Calculated properties

Task: estimate the DFT (LDA) result for a (001) film of MgO (about 8 Å thick, with Cd for the outermost Mg).
Answer: CBM depth below vacuum 3.0 eV

Q: What does vdW-DF-cx give for an atomically thin sheet of gallium(II) sulfide?
A: The CBM depth below vacuum is 3.7 eV.

Q: What does DFT (LDA) give for a (11-20)-oriented surface of BeGeAs2 [R3m, No. 160] (7.6 Å slab)?
A: The CBM depth below vacuum is 4.9 eV.

Q: What does DFT-PBEsol give for the (100) surface of Pb2SnSe2Te [Imm2] (4.4 Å film)?
A: The CBM depth below vacuum is 3.6 eV.

Task: estimate the SCAN result for a (001)-oriented surface of calcium tungstate [I4_1/a, No. 88] (8.6 Å slab).
Answer: CBM depth below vacuum 3.7 eV

Task: estimate the PBE+rVV10L result for a (11-20)-oriented surface of ZrSiC2 [R3m, No. 160] (6.6 Å slab).
Answer: CBM depth below vacuum 2.9 eV

Task: estimate the r2SCAN+rVV10 result for an atomically thin sheet of claudetite I (arsenic trioxide) (N = 2 layers).
Answer: CBM depth below vacuum 2.0 eV

Task: estimate the DFT (LDA) result for a sheet of BP [Fmm2] (1 layer).
Answer: CBM depth below vacuum 4.5 eV

Task: estimate the DFT (LDA) result for a (100)-oriented film of zirconia (approximately 8 Å thick, with S on the outermost O sites).
Answer: CBM depth below vacuum 5.5 eV

Q: What does DFT-PBEsol give for a (100)-oriented surface of In3P2Sb [I-4m2, No. 119] (6.5 Å slab)?
A: The CBM depth below vacuum is 4.7 eV.

Q: What does DFT-PBE give for an atomically thin sheet of WMoTeS3 (remark: doubtful)?
A: The CBM depth below vacuum is 5.5 eV.

Task: estimate the DFT-PBE result for the (11-20) surface of SnSi3 [R3m] (8.1 Å film, hydrogen-capped).
Answer: CBM depth below vacuum 3.5 eV

Task: estimate the HSE06@PBE result for an atomically thin sheet of LiAuI4 [P2_1/c, No. 14] (N = 2 layers).
Answer: CBM depth below vacuum 5.3 eV

Q: What does HSE06@PBE give for a (10-10)-oriented surface of Ga3PAs2 [P6_3mc, No. 186] (10.2 Å slab)?
A: The CBM depth below vacuum is 3.6 eV.

Task: estimate the PBE+D3(BJ) result for an atomically thin sheet of 2H-WSSe (N = 2 layers) (remark: doubtful).
Answer: CBM depth below vacuum 4.7 eV

Q: What does r2SCAN+rVV10 give for an atomically thin sheet of Si2CO2 [I-4m2, No. 119] (N = 2 layers)?
A: The CBM depth below vacuum is 4.2 eV.

Task: estimate the r2SCAN+D3(BJ) result for a sheet of monoclinic InSe [C2/m] (3 layers).
Answer: CBM depth below vacuum 3.9 eV
Measurements on InSe (layered, R3m) find an electron affinity of 4.45 eV (few layers).

Task: estimate the HSE06@PBE result for the (11-20) surface of ferroelectric LiTaO3 [R3c] (7.7 Å film).
Answer: CBM depth below vacuum 3.3 eV

Q: What does hybrid DFT (HSE06) give for an atomically thin sheet of W3Se4S2?
A: The CBM depth below vacuum is 3.6 eV.

Task: estimate the HSE06@PBE result for a (10-10)-oriented surface of wurtzite zinc telluride (3.7 Å slab).
Answer: CBM depth below vacuum 2.8 eV
Experiment gives ZnTe (cubic, F-43m) an electron affinity of 3.53 eV (298 K).

Q: What does WC give for a (11-20)-oriented surface of In2CS [R3m, No. 160] (7.7 Å slab)?
A: The CBM depth below vacuum is 4.4 eV.

Q: What does rev-vdW-DF2 give for an atomically thin sheet of SnGeS2 [P2_1/m, No. 11] (1L)?
A: The CBM depth below vacuum is 4.0 eV.

Task: estimate the DFT-PBEsol result for a (110)-oriented surface of zinc silicate phase II (9.9 Å slab).
Answer: CBM depth below vacuum 5.5 eV

Task: estimate the DFT (LDA) result for a (11-20)-oriented surface of Al2AsP [P3m1, No. 156] (7.8 Å slab).
Answer: CBM depth below vacuum 4.1 eV

Task: estimate the DFT-PBE result for a (010)-oriented surface of Sn2Ge4Se3Te3 [Cm, No. 8] (12.5 Å slab).
Answer: CBM depth below vacuum 4.0 eV

Q: What does PBEsol+D3 give for a sheet of Bi2Sb4Te9 [C2/m] (2 layers)?
A: The CBM depth below vacuum is 4.2 eV.

Q: What does PBE0+D4 give for a C atom occupying a N lattice site (C(N)) in a sheet of boron nitride (sublattice concentration 1/16)?
A: The CBM depth below vacuum is 3.9 eV.

Task: estimate the DFT-PBEsol result for a (11-20)-oriented surface of GaInO3 [R3c, No. 161] (7.9 Å slab).
Answer: CBM depth below vacuum 5.5 eV

Q: What does DFT (LDA) give for a (010)-oriented surface of CdMnZnTe3 [Imm2, No. 44] (8.8 Å slab)?
A: The CBM depth below vacuum is 4.6 eV.

Q: What does PBE+D4 give for a (110)-oriented surface of zinc-blende cadmium selenide (4.3 Å slab)?
A: The CBM depth below vacuum is 3.8 eV.
Experiment gives CdSe (wurtzite, P63mc) an electron affinity of 4.95 eV (300 K).

Q: What does HSE06@PBE give for a (001)-oriented surface of cubic tin dioxide [Pa-3, No. 205] (10.2 Å slab)?
A: The CBM depth below vacuum is 6.6 eV.
Measurements on SnO2 (P42/mnm) find an electron affinity of 4.8 eV.

Task: estimate the DFT-PBEsol result for a (10-11)-oriented surface of titanium dioxide [P3_121, No. 152] (7.8 Å slab).
Answer: CBM depth below vacuum 4.5 eV
When TiO2 (phase not stated) is measured, the electron affinity is 3.9 eV.